Computed values

h-boron nitride, biaxial ε∥ = +2%, (0001) plane | GLLB-SC | electron effective mass 0.67 mₑ
orthorhombic GeO₄Ti (Cmmm) | MACE-MPA-0 (machine-learned potential) | cell volume per atom 10 Å³/atom
cubic Cu₄MgSn (F4̄3m), under uniaxial strain of -2% in the [110] direction | DFT (r2SCAN) | cell volume per atom 14 Å³/atom
monoclinic InN₅Sc₄ (C2/m), under uniaxial strain of -1.5% in the [010] direction | DFT (r2SCAN) | electron effective mass 0.40 mₑ
wurtzite cuprous chloride (P6₃mc), biaxial ε∥ = +1%, (0001) plane | GFN1-xTB (tight binding) | cell volume per atom 21 Å³/atom [observed: unstrained CuCl (P63mc): volume = 21.25 Å³/atom (diffraction)]
Ag2CuSn (Pmm2) | LDA (VWN) | DOS near EF (about ±0.2 eV) 0.279 states/eV per atom
Zr4Al2CN (P-31m) | DFT-PBE (remark: doubtful: it includes the strain energy of another functional's geometry) | E − E(P3̄m1 ordering) -17.49 meV per atom
CdZn3O4 (P3m1) | HSE06@PBE | calculated minimum direct energy gap 1.667 eV [observed: CdZn3O4 (alloy, P63mc): band gap = 2.46 eV (film, near-band-edge luminescence)]
tetragonal barium titanium oxide (P4mm) | RPBE | E − E(Pm3̄m) -20.63 meV per atom
trigonal BiGe₂InTe₅ (P3̄m1) | DFT (LDA) | DOS near EF (about ±0.4 eV) 0.237 states/eV per atom
cubic BiO₆Pb₂Sc (Fm3̄m) | DFT (r2SCAN) | electron effective mass 0.43 mₑ
CdSe (Fm-3m), +3.6% uniaxial strain along [111] | PW91 | Fermi velocity averaged over the Fermi surface 4.291 10⁵ m/s | strain energy Es 6.273 meV per atom | axial stress under uniaxial loading (tensile positive) 2.448 GPa